Computed values

When CaCoSn2O6 (C2/c) is calculated with PBE+U, the largest local spin magnetic moment μ_spin is 2.730 Bohr magnetons.
When Mn3Ba2As2O2 (I4/mmm) (at the lattice parameters of Ba2Zn3As2O2) is calculated with HSEsol, the largest local spin magnetic moment μ_spin is 4.045 Bohr magnetons.
We ran DFT-PBE on Sn6Co6OsY4 (Im-3m) and found that its largest local spin magnetic moment μ_spin is 0.000 Bohr magnetons.
We ran HSEsol on ZnMn2S3 (Immm) (remark: not the ground state) and found that its largest local spin magnetic moment μ_spin is 4.358 Bohr magnetons.
We ran DFT (r2SCAN) on MnO2 (Fd-3m) and found that its largest local spin magnetic moment μ_spin is 2.615 Bohr magnetons. As measured, MnO2 (rutile, P42/mnm) has an ordered moment of 2.34 μB (for Mn, neutron scattering).
When HfVO4 (P-4m2) is calculated with WC, the largest local spin magnetic moment μ_spin is 1.185 Bohr magnetons.
When TlV6Li2O12 (P-3) is calculated with PBE+U, the largest local spin magnetic moment μ_spin is 1.510 Bohr magnetons.
We ran DFT-PBE on CrMn2CSi (I4/mcm) and found that its largest local spin magnetic moment μ_spin is 1.370 Bohr magnetons.
When FeLi3F6 (R-3) is calculated with revPBE, the largest local spin magnetic moment μ_spin is 4.134 Bohr magnetons.
We ran DFT-PBEsol on calcite-type MnCO3 (-0.5% uniaxial strain parallel to [11-20]) and found that its largest local spin magnetic moment μ_spin is 4.117 Bohr magnetons, its total energy per atom referenced to zero strain is 0.125 meV atom⁻¹ and its σ (uniaxial, tension positive) is -0.756 GPa. Experimentally, unstrained MnCO3 (calcite, R-3c) has an ordered moment of 5 μB (for Mn).
When CrLaSb3 (Pbcm) is calculated with DFT-PBE, the largest local spin magnetic moment μ_spin is 2.570 Bohr magnetons. Measurements on it find an ordered moment of 1.91 μB (single crystal, for Cr, 10 K, neutron diffraction).
When Pd4Ni3Cu6Ga (R3) is calculated with DFT-PBE, the largest local spin magnetic moment μ_spin is 0.000 Bohr magnetons.
We ran rVV10 on VOCl (Pmmn) (+1.5% biaxial strain parallel to (001)) and found that its largest local spin magnetic moment μ_spin is 1.510 Bohr magnetons, its total energy per atom referenced to zero strain is 4.191 meV atom⁻¹ and its average in-plane stress (tensile positive) is 2.610 GPa. In the lab, unstrained VOCl (Pmmn) shows an ordered moment of 1.3 μB (for V, 2 K, neutron powder diffraction).
We ran PBE+U on Tl3Au6Gd2 (R-3c) and found that its largest local spin magnetic moment μ_spin is 6.930 Bohr magnetons.
We ran DFT-PBE on GaRu2EuAs (I4mm) (+0.75% biaxial strain parallel to (001)) and found that its largest local spin magnetic moment μ_spin is 6.478 Bohr magnetons, its total energy per atom referenced to zero strain is 0.770 meV atom⁻¹ and its average in-plane stress (tensile positive) is 1.161 GPa.
When half-Heusler PtGdSb is calculated with DFT-PBEsol, the largest local spin magnetic moment μ_spin is 6.943 Bohr magnetons.
We ran PBEsol0 on TaTiV2O8 (Cm) (-1% biaxial strain in the (001) plane) and found that its largest local spin magnetic moment μ_spin is 1.355 Bohr magnetons.
We ran DFT-PBEsol on MnCd2S3 (Imm2) (+2.25% uniaxial strain parallel to [010]) and found that its largest local spin magnetic moment μ_spin is 4.116 Bohr magnetons, its total energy per atom referenced to zero strain is 1.707 meV atom⁻¹ and its σ (uniaxial, tension positive) is 1.096 GPa.
When Fe3Li3TeO8 (R-3m) (+0.8% uniaxial strain parallel to [0001]) is calculated with DFT-PBEsol, the largest local spin magnetic moment μ_spin is 3.743 Bohr magnetons, the total energy per atom referenced to zero strain is 0.129 meV atom⁻¹ and the σ (uniaxial, tension positive) is 0.993 GPa.
We ran WC on AlFeBi2O6 (C2/m) (remark: doubtful) and found that its largest local spin magnetic moment μ_spin is 2.089 Bohr magnetons.
We ran PBE+U on V2Ba3Ge4O14 (C2) and found that its largest local spin magnetic moment μ_spin is 1.870 Bohr magnetons.
We ran PBEsol+U on Zn5CoO6 (Cm) (remark: not the ground state) and found that its largest local spin magnetic moment μ_spin is 2.682 Bohr magnetons.
When Mn3PF12 (Im-3m) is calculated with DFT (r2SCAN), the largest local spin magnetic moment μ_spin is 4.380 Bohr magnetons.
When CoFeF4 (Cmmm) is calculated with revPBE, the largest local spin magnetic moment μ_spin is 3.780 Bohr magnetons.
When MoAl2 (Fm-3m) (at the lattice parameters of Al2Cu) is calculated with DFT-PBE (remark: doubtful), the largest local spin magnetic moment μ_spin is 0.356 Bohr magnetons.
We ran DFT (r2SCAN) on a nanosheet of MnCl2 and found that its largest local spin magnetic moment μ_spin is 4.436 Bohr magnetons.
We ran DFT-PBEsol on CaFeSi2O6 (C2/c) (+2% biaxial strain in the (100) plane) and found that its largest local spin magnetic moment μ_spin is 3.409 Bohr magnetons, its total energy per atom referenced to zero strain is 4.650 meV atom⁻¹ and its average in-plane stress (tensile positive) is 3.243 GPa.
We ran DFT-PBE on NiPtSi3 (Pnma) and found that its largest local spin magnetic moment μ_spin is 0.000 Bohr magnetons.
We ran DFT (r2SCAN) on CrLiSiO4 (Pnma) and found that its largest local spin magnetic moment μ_spin is 2.900 Bohr magnetons.
We ran DFT (r2SCAN) on Co2BaGe2O7 (Cmcm) and found that its largest local spin magnetic moment μ_spin is 2.640 Bohr magnetons.
When K2Pd3CrO6 (R-3m) is calculated with PBE+U, the largest local spin magnetic moment μ_spin is 2.930 Bohr magnetons.
When FeNaO2 (R-3m) (FM) is calculated with rev-vdW-DF2, the largest local spin magnetic moment μ_spin is 0.928 Bohr magnetons. Experimentally, FeNaO2 (β, Pna21) has an ordered moment of 4.2 μB (for Fe, 290 K).